According to MACE-MPA-0 (machine-learned potential), ordered Si0.5Ge0.5 [Cm] has a ΔH_f of 0.01 eV atom⁻¹.
At the Stillinger-Weber (force field) level, HgZn3STe3 [Amm2] shows a mean atomic volume of 27.4 Å³ per atom.
According to HSE06, Ag8In2Sn [P-1] has a D(E) averaged from about 0.4 eV below to about 0.4 eV above E_F of 0.237 states/eV per atom.
According to PET-MAD-S 1.6 (machine-learned potential), Br substituting for N in rock-salt InN [Fm-3m] (1 in 16) has a substitutional energy of 2.26 eV.
At the HSE06 level, the point defect As_S (site 4 of 4) in CdZn5S4Te2 [P3m1] (1 in 16) (remark: doubtful: the run may have ended in a false, metastable or unconverged electronic or spin state) shows a calculated largest gap near E_F of 1.165 eV and a calculated electronic gap between occupied and empty levels of 0.000 eV.
According to MS-PBEl, PdRh2Se4 [Fd-3m] (remark: doubtful: it includes the strain energy of another functional's geometry) has a ΔH_f of -0.38 eV atom⁻¹.
At the EAM (force field) level, NiAu6Cu5 [Immm] (remark: without LO-TO splitting) shows a highest-frequency Γ mode without LO–TO splitting of 199 cm-1.
According to r2SCAN+SOC, CaRhSi [P4/nmm] has a ΔH_f of -0.89 eV atom⁻¹.
At the r2SCAN level, NbRuAu(100) [Cmcm] (9.2 Å film) shows an electron work function of 4.12 eV.
According to PET-OMat-S (machine-learned potential), BaSr2Pd2Cd2 [C2/c] has a B_0 of 32 GPa.
At the PET-OMat-S+D3(BJ) (machine-learned potential) level, the point defect Mn_Cr in chromium mononitride [I4/mmm] (1 in 16) shows a substitutional energy of 0.22 eV.
According to LDA, ZrMoN2 [P-6m2] has a D(E) averaged from about 0.4 eV below to about 0.4 eV above E_F of 0.423 states/eV per atom.
According to r2SCAN, the point defect V_Ti^0 in TiTa2Mo3 [P4/mmm] (24-atom cell, from the pure elements) has a defect formation enthalpy ΔH_f of 4.15 eV.
At the r2SCAN level, RuTlTeO6(11-20) [P312] (7.9 Å film) shows a net spin moment of 0.04 μ_B/atom.
According to PBEsol, the point defect Te_V in palmierite-type barium orthovanadate (12.5% Te) (remark: doubtful: the cells may differ in a second way, such as a distortion that only some of them made, so their differences needn't come from the stated change) has a calculated largest gap near E_F of 2.199 eV and a calculated electronic gap between occupied and empty levels of 0.534 eV. Measurements on undoped Ba3V2O8 (R-3m) find a band gap of 3.8 eV (powder, diffuse reflectance).
According to r2SCAN, the point defect V_P^0 (next to 1 Ga and 3 In) in In5GaP6 [C222] (24-atom cell) has an average outward movement of the atoms coordinating the defect site of -0.132 Å and a largest host-atom relaxation distance of 0.603 Å.